First-principles data

BaTaAu$_4$Al$_4$ (space group P4mm) by DFT (PBE) → volume 20.2 Å³/atom
SnGeBi4Te8, sheet, +1% uniaxial strain along a shortest lattice vector by DFT (PBEsol) → IP 4.96 eV
TaMo3N4 (space group P2/m), +2.25% uniaxial strain along [001] by PET-OMAD-S (machine-learned potential) → strain energy 8.415 meV per atom, uniaxial stress σ (positive in tension) 12.34 GPa
FeNi$_7$ (space group Fm-3m) by DFT (PBE) → density of states within about 0.2 eV of the Fermi energy 1.234 states/eV per atom, spin polarisation in the vicinity of the Fermi level -75.95 %, maximum spin magnetic moment on a single atom 2.886 μB
K2HgAs (space group P63/mmc), +1% biaxial strain in the (10-10) plane by DFT (PBEsol) → volume 30.8 Å³/atom
Ta2VCN2 (space group P3m1) by DFT (PBEsol) → volume 10.2 Å³/atom
Cu$_2$SeBr$_2$ (space group Pmmm), at 2 GPa by r²SCAN+D3(BJ) → longest center-to-vertex distance in the Se coordination polyhedron 2.348 Å, relative volume change -9.032 %
rhombohedral Sb (space group R-3m), biaxially strained by -1% in the (0001) plane by DFT (PBEsol) → volume 29.5 Å³/atom; vs lab value: unstrained Sb (R-3m): volume = 30.21 Å³/atom (299 K, diffraction)
TaWS$_2$Se$_2$ (space group P3m1), biaxially strained by -0.75% in the (0001) plane by rVV10 → theoretical bandgap 0.00 eV
ZrNbN$_2$ (space group P4/mmm), biaxially strained by +2.4% in the (001) plane by AM05 → density of states within about 0.2 eV of the Fermi energy 0.475 states/eV per atom
MgAl$_2$SnO$_6$ (space group P-3m1), (0001) in-plane biaxial strain of -3%, no out-of-plane cell relaxation by vdW-DF2 → strain energy 23.94 meV per atom, average of the two in-plane principal stresses (tension taken as positive) -11.23 GPa
PtMoS$_4$ (space group P2/m) by rev-vdW-DF2 → volume 18.6 Å³/atom
SrCu$_2$O$_2$ (space group I4$_1$/amd) by DFT (PBE) (remark: without LO-TO splitting) → highest optical phonon frequency at Γ 579 cm^-1
ordered BaZr$_{0.5}$Ti$_{0.5}$O$_3$ (space group Amm2), (001) in-plane biaxial strain of +3%, no out-of-plane cell relaxation by rigid-ion Morse (force field) (remark: doubtful) → strain energy 29.09 meV per atom, average of the two in-plane principal stresses (tension taken as positive) 10.42 GPa
MgGeSSe (space group R3m) by GW (G0W0 from PBE) → theoretical direct gap E$_g$,dir 1.622 eV
Si$_2$GeO$_6$ (space group C222), uniaxial [100] strain of -2% by PBEsol+D3 → volume 14.4 Å³/atom
SrZrO3 (space group Pm-3m), at 20 GPa by DFT (r2SCAN) → a-axis length 4.018 Å, calculated density 5.808 g/cc, mean nearest-neighbor separation 2.175 Å, ⟨d$_{NN}$⟩ (Zr site, 6-fold coordination) 2.009 Å; vs lab value: SrZrO3 (cubic perovskite, Pm-3m) at ambient pressure: a = 4.154 Å (high-temperature phase, stable above 1360 K); SrZrO3 (cubic, Pm-3m) at ambient pressure: density = 5.48 g/cm³ (theoretical density)
BaCd$_2$S$_3$ (space group Cmmm), at 4 GPa by DFT (PBEsol) → longest center-to-vertex distance in the Ba coordination polyhedron 3.203 Å, relative volume change -9.434 %
Mn$_2$NiCuSb$_2$ (space group R3m) by SCAN → density of states within about 0.2 eV of the Fermi energy 0.189 states/eV per atom, spin polarisation in the vicinity of the Fermi level 77.89 %, maximum spin magnetic moment on a single atom 4.174 μB
ordered Si$_{1.5}$Ge$_{0.5}$C (space group P3m1), at 1.5 GPa by DFT (PBEsol) → theoretical bandgap 0.00 eV
Ba$_2$SbI (space group P4/mmm), biaxially strained by +2.4% in the (001) plane by revPBE+D3(BJ) → strain energy 9.164 meV per atom, average of the two in-plane principal stresses (tension taken as positive) 1.365 GPa
Ba$_2$SrZr$_2$SnO$_9$ (space group P3m1), at 8 GPa by DFT (PBE) → relative volume change -4.770 %
CoCuSi$_2$ (space group Pmn2$_1$) by DFT (PBEsol) → a-axis length 3.412 Å, b-axis lattice constant 5.126 Å, unit-cell parameter c 5.580 Å, calculated density 6.079 g/cc, mean nearest-neighbor separation 2.276 Å
Ag$_4$MnVO$_6$ (space group C2/c) by PBE+U → maximum spin magnetic moment on a single atom 3.930 μB
HfZrMo4 (space group F-43m) by r²SCAN+D3(BJ)-ATM+SOC → density of states within about 0.2 eV of the Fermi energy 0.503 states/eV per atom
CO2 (space group C2/c) by DFT (PBEsol) → ⟨d$_{NN}$⟩ (C site, 4-fold coordination) 1.389 Å
ordered Ga$_{0.5}$Al$_{0.5}$N (space group P3m1) by PBEsol+D3(BJ) (remark: doubtful: it includes the strain energy of another functional's geometry) → energy measured from that of the Cm ordering with an unlike-pair fraction of 50% 4.116 meV per atom
ordered In$_{0.5}$Al$_{0.5}$Sb (space group Pmn2$_1$) by SevenNet-l3i5 (machine-learned potential) → minimum optical phonon frequency ω$_{min}$ at the Γ point (imaginary modes negative) 30.42 cm^-1
InN (space group F-43m) by rev-vdW-DF2 → volume 16.2 Å³/atom; vs lab value: InN (P63mc): volume = 15.39 Å³/atom (diffraction)
CdAgPO$_4$ (space group Cmcm) by DFT (PBEsol) → ΔH$_f$ -1.57 eV/atom
Ti$_3$CN (space group R-3) by WC → density of states within about 0.2 eV of the Fermi energy 0.725 states/eV per atom
ordered Si$_{0.5}$Ge$_{0.25}$Sn$_{0.25}$ (space group Pmm2), biaxially strained by +3% in the (001) plane by DFT (LDA) → a-axis length 4.144 Å, b-axis lattice constant 4.170 Å, unit-cell parameter c 5.583 Å, calculated density 4.260 g/cc, mean nearest-neighbor separation 2.461 Å, shortest Si–neighbor distance in the first coordination shell 2.414 Å